formula, space group, case, method, remark, result, experiment
NbRh3Cd2, P4/mmm, -, LAK, doubtful: it includes the strain energy of another functional's geometry, heat of formation -0.30 eV per atom, -
ordered CuIn0.75Ga0.25O2, P-3m1, -, DFT-r2SCAN, -, electron effective mass 0.49 m_e, -
Ta3Ti5, P4/mmm, -, r2SCAN+D3(BJ)+SOC, -, cell volume per atom 17.0 Å^3/atom, -
W, Pm-3n, -, MACE-MPA-0 (machine-learned potential), -, cell volume per atom 16.2 Å^3/atom, volume 16.42 Å³/atom (diffraction)
HgCN2, P21/c, -1.2% axial strain in the [001] direction, rVV10, -, lowest q = 0 optical phonon frequency ν_opt (minus sign if imaginary) 30.76 cm-1, -
ordered Sc0.625Ga0.375N, R-3m, keeping the Sc5Al3N8 lattice, DFT-r2SCAN, -, theoretical direct band gap 1.889 eV, -
LaRu2GeP, I4mm, +2% biaxial strain in the (001) plane, vdW-DF-C09, -, electronic density of states near the Fermi level (within about 0.2 eV) 0.417 states/eV per atom; strain energy per atom 12.66 meV/atom; mean in-plane stress (negative in compression) 5.795 GPa, -
ordered In0.8Al0.2As0.2P0.8, R3m, -, PET-MAD-S 1.6+D3(BJ) (machine-learned potential), -, elastic stiffness c44 27.37 GPa; VRH Poisson's ratio 0.299; Vickers hardness (empirical model) 4.736 GPa; aggregate compressional wave velocity VP 4.887 km/s; aggregate shear-wave velocity VS 2.614 km/s; θD from the mean sound velocity 298.1 K, -
zinc blende BAs, -, under 3 GPa pressure, DFT-r2SCAN, -, length of lattice vector a 4.751 Å; mass density 5.309 g/cm³; mean NN distance 2.057 Å; shortest B–X distance (X in the first shell) 2.057 Å; distance from boron to the furthest atom in its first coordination sphere 2.057 Å; volumetric change -2.022 %, "BAs (cubic, F-43m) at ambient pressure: a = 4.777 Å (298 K); BAs (zincblende, F-43m) at ambient pressure: density 5.22 g/cm³ (300 K)"
LiInS2, Pmn21, -, PET-OMAD-S (machine-learned potential), -, B0 34 GPa, -
MgY2HfO6, R-3, -, DFT-PBEsol, -, cell volume per atom 12.4 Å^3/atom, -
LaFeF6, Fm-3m, under biaxial strain of -0.8% in the (110) plane, DFT-HSE06, without LO-TO splitting, highest phonon wavenumber at q = 0 (without LO–TO splitting) 618 cm-1, -
La2CuSi, Fm-3m, -, MACE-MPA-0 (machine-learned potential), without LO-TO splitting, highest phonon wavenumber at q = 0 (without LO–TO splitting) 180 cm-1, -
ZrTaCoSi2, F222, -, DFT-HSE06, -, theoretical bandgap energy 0.00 eV, -
KLaSi2O6, Fm-3m, -, MACE-MPA-0 (machine-learned potential), -, cell volume per atom 10.0 Å^3/atom, -
ordered Ba0.5Sr0.5Mg2Cu2, Cmmm, -, AM05, -, electronic density of states near the Fermi level (within about 0.4 eV) 0.561 states/eV per atom, -
Ti3MoSi2, Fmm2, -1% uniaxial strain along [010], DFT-PBEsol, -, electronic density of states near the Fermi level (within about 0.2 eV) 0.753 states/eV per atom; strain energy per atom 1.348 meV/atom; σ_uniaxial (tensile > 0) -2.975 GPa, -
ordered Sr0.5Ca1.5Li, P4mm, -, DFT-PBEsol, -, electronic density of states near the Fermi level (within about 0.2 eV) 1.037 states/eV per atom; Voigt–Reuss–Hill shear modulus 8.76 GPa; polycrystalline Young's modulus (Hill) 22.24 GPa; elastic stiffness c11 26.91 GPa; elastic stiffness c12 7.33 GPa; elastic stiffness c13 13.82 GPa, -
ScGa6AlN8, P-42m, -, r2SCAN+SOC, -, theoretical bandgap energy 2.87 eV, -
SbN2Se2, C2/m, -, HSE12s, -, electronic density of states near the Fermi level (within about 0.4 eV) 0.294 states/eV per atom, -
Ba2ZrPbO6, Fm-3m, -1% axial strain in the [111] direction, GLLB-SC, -, theoretical direct band gap 4.412 eV, -
ordered MgSb1.5As0.5, C2, -, DFT-PBEsol, doubtful, static k value 22.7, -
Ga2AlP2Sb, P3m1, -, DFT-PBEsol, without LO-TO splitting, highest phonon wavenumber at q = 0 (without LO–TO splitting) 418 cm-1, -
La2NiN2, I4/mmm, -, DFT-r2SCAN, -, lowest q = 0 optical phonon frequency ν_opt (minus sign if imaginary) 107.2 cm-1, -